When a (001)-oriented surface of Ga<sub>2</sub>Au<sub>8</sub>Mg (C2/m) (thickness t = 12.4 Å) is calculated with PBEsol, the average DOS within approximately ±0.2 eV of the Fermi level is 0.291 states/eV per atom.
We ran r2SCAN on the (110) surface of GeTe2 (I-42d) (8.2 Å film) and found that its E<sub>vac</sub> − E<sub>CBM</sub> is 4.1 eV.
When Mn substituting for Cu in Hf3Cu2Al7 (C2/m) (1 in 6) is calculated with HSE12s, the average DOS within approximately ±0.4 eV of the Fermi level is 0.243 states/eV per atom.
When RhCoAs<sub>2</sub>P<sub>2</sub> (Pc) is calculated with TPSS, the hole eff. mass (directional harmonic avg.) is 0.599 mₑ and the median energy of optical transitions is 2.737 eV.
We ran PBEsol on CoRuCu10 (Cm) and found that its average DOS within approximately ±0.4 eV of the Fermi level is 0.652 states/eV per atom, its spin polarization around the Fermi energy is -17.49 %, its Hill shear modulus is 61.79 GPa, its isotropic Young's modulus in the Voigt–Reuss–Hill (VRH) scheme is 166.4 GPa, its maximum phonon frequency at Γ (simulation cell) is 277.9 cm-1 and its largest single-site spin moment (m<sub>max</sub>) is 1.415 Bohr magnetons.
We ran HSE06 on neutral Ta on the Cu site (Ta<sub>Cu</sub>) in CuIr<sub>2</sub>Ta (I4/mmm) (32 atoms/cell) and found that its average DOS within approximately ±0.4 eV of the Fermi level is 0.317 states/eV per atom.
When a neutral Zr vacancy (V<sub>Zr</sub>) (next to 4 C and 2 N) in Zr<sub>3</sub>HfCN<sub>3</sub> (P4mm) (32 atoms/cell) is calculated with MS1, the average DOS within approximately ±0.4 eV of the Fermi level is 0.210 states/eV per atom.
We ran PBEsol on Si replacing Al (Si<sub>Al</sub>) in AlHf<sub>2</sub> (I4/mcm) (doped with 12.5% silicon) and found that its average DOS within approximately ±0.4 eV of the Fermi level is 1.035 states/eV per atom.
We ran r2SCAN on Pb replacing Sb (Pb<sub>Sb</sub>) in LaMg<sub>8</sub>Sb<sub>6</sub> (R-3) (on 1 of 12 sublattice sites) and found that its lattice parameter a is 8.057 Å, its unit-cell parameter c is 22.19 Å, its average bond length at the dopant site (7 nearest neighbors) is 2.971 Å and its relative change in mean atomic volume is 0.344 %.
When an isolated sheet of vanadium(IV) selenide (VSe<sub>2</sub>) (P6<sub>3</sub>/mmc) (layer count 4) is calculated with r2SCAN (remark: doubtful), the electron work function is 5.4 eV. Experiment gives VSe2 (P-3m1) a work function of 5 eV (film, 1 layer, 300 K, synchrotron photoemission).
We ran LC-ωPBE on a neutral Cu interstitial (Cu<sub>i</sub>) in GaRbF<sub>3</sub> (P1) (30 atoms/cell) and found that its theoretical energy of the lowest unoccupied state relative to the highest occupied state is 6.700 eV, its total spin magnetic moment of the cell is 1 Bohr magnetons and its largest single-site spin moment (m<sub>max</sub>) is 0.142 Bohr magnetons.
We ran SevenNet-l3i5 (machine-learned potential) on a neutral Ti-on-La antisite (site 2 of 3) in La3Ti4O12 (Amm2) (38-atom cell, from the pure elements) and found that its E<sub>form</sub> is 3.6 eV.
When Ba<sub>2</sub>Sb<sub>3</sub>AsP<sub>2</sub> (P1) is calculated with PET-OMAD-S (machine-learned potential), the transverse elastic wave velocity in the polycrystal is 1.833 km s⁻¹ and the Debye temperature Θ<sub>D</sub> from the average sound velocity is 196.1 K.
We ran PBEsol on neutral S on the Sn site (S<sub>Sn</sub>) (site 5 of 8) in Sn<sub>8</sub>Ge<sub>2</sub>S<sub>9</sub>Se (P1) (40 atoms/cell) and found that its theoretical energy of the lowest unoccupied state relative to the highest occupied state is 0.000 eV.
We ran rVV10 on Sb replacing S (Sb<sub>S</sub>) (site 2 of 2) in 3R-moly disulfide (on 1 of 32 sublattice sites) and found that its substitution energy E<sub>sub</sub> is 2.4 eV.
We ran HSE06 on a neutral O vacancy (V<sub>O</sub>) (next to 6 Ba) in CrBa<sub>3</sub>O<sub>5</sub> (I4/mcm) (36 atoms/cell) and found that its theoretical largest eigenvalue gap in the neighborhood of the Fermi level is 1.806 eV, its theoretical energy of the lowest unoccupied state relative to the highest occupied state is 0.000 eV, its total spin magnetic moment of the cell is 10 Bohr magnetons and its largest single-site spin moment (m<sub>max</sub>) is 2.057 Bohr magnetons.
We ran SevenNet-0 (machine-learned potential) on Hf<sub>5</sub>Si<sub>4</sub> (P6<sub>3</sub>/mcm) and found that its Hill shear modulus is 52.89 GPa, its isotropic Young's modulus in the Voigt–Reuss–Hill (VRH) scheme is 140.2 GPa, its elastic stiffness coefficient c<sub>11</sub> is 232.8 GPa, its elastic stiffness coefficient c<sub>12</sub> is 114.1 GPa, its elastic stiffness coefficient c<sub>13</sub> is 88.28 GPa and its elastic stiffness coefficient c<sub>33</sub> is 176.1 GPa.
We ran HSE06 on a (101)-oriented surface of AlNb<sub>4</sub>B (P4/mcc) (thickness t = 7.7 Å) and found that its average DOS within approximately ±0.2 eV of the Fermi level is 0.494 states/eV per atom.
When Sn replacing Rh (Sn<sub>Rh</sub>) in CsCl-type InRh (Pm-3m) (on 1 of 16 sublattice sites) is calculated with r2SCAN, the lattice parameter a is 3.233 Å, the average bond length at the dopant site (8 nearest neighbors) is 2.921 Å and the relative change in mean atomic volume is 2.696 %.
When MoTi<sub>3</sub>C<sub>3</sub> (Cmcm) is calculated with HSE06 (remark: doubtful: it includes the strain energy of another functional's geometry), the ΔE<sub>f</sub> is -0.8 eV per atom.
We ran HSE06 on the (100) surface of BaIrSnGe (P4/nmm) (4.2 Å film) and found that its electron work function is 4.1 eV.
We ran HSE06 on a neutral O vacancy (V<sub>O</sub>) (next to 3 Pd) in a sheet of Pd<sub>2</sub>GeO<sub>6</sub> (27 atoms/cell) (remark: doubtful) and found that its E<sub>vac</sub> − E<sub>CBM</sub> is 6.9 eV.
We ran N12 on a neutral N vacancy in HfZr2N (Cmc21) (32-atom cell, from the pure elements) (remark: doubtful: it includes the strain energy of another functional's geometry) and found that its E<sub>form</sub> is 3.7 eV.
We ran rVV10 on MgGa2Te4 (R-3m) (remark: without LO-TO splitting) and found that its maximum zone-center phonon frequency (no LO-TO splitting) is 234 cm-1.
We ran r2SCAN+rVV10 on Mn replacing Ta (Mn<sub>Ta</sub>) in MoNb<sub>2</sub>TaC<sub>2</sub> (P3m1) (on 1 of 4 sublattice sites) and found that its average DOS within approximately ±0.4 eV of the Fermi level is 0.385 states/eV per atom, its spin polarization around the Fermi energy is 8.19 %, its total spin magnetic moment of the cell is 2.472 Bohr magnetons and its largest single-site spin moment (m<sub>max</sub>) is 3.044 Bohr magnetons.
When a (10-10) film of Mg3Y3Ir2Au (about 13 Å thick (on the ordered crystal's own axes)) is calculated with HSE06, the theoretical energy band gap is 0.0 eV.
We ran r2SCAN0 on CaSrGeS<sub>4</sub> (Fdd2) and found that its theoretical energy band gap is 4.2 eV.
When CaAsP<sub>2</sub> (P-1) is calculated with HSE06, the theoretical energy band gap is 1.1 eV.
When a sheet of HfZrS4 (C2/c) (1 layer) is calculated with HSE06+D3, the theoretical direct gap E<sub>g</sub>,dir is 2.059 eV.
When a neutral As vacancy (site 3 of 4) in a sheet of SiAs2 (48-atom cell) is calculated with HSE06, the E<sub>vac</sub> − E<sub>CBM</sub> is 5.0 eV.
We ran PET-OMat-S (machine-learned potential) on Cu<sub>3</sub>SbTe<sub>3</sub>S (Cm) and found that its mixing energy relative to Cu<sub>3</sub>SbS<sub>4</sub> and Cu<sub>3</sub>SbTe<sub>4</sub> in the I-42m structure is 10.44 meV/atom.
When As substituting for Si in thortveitite (Sc2Si2O7) (C2/m) (1 in 8) is calculated with r2SCAN+D3(BJ)-ATM, the theoretical largest eigenvalue gap in the neighborhood of the Fermi level is 3.200 eV and the theoretical energy of the lowest unoccupied state relative to the highest occupied state is 0.885 eV.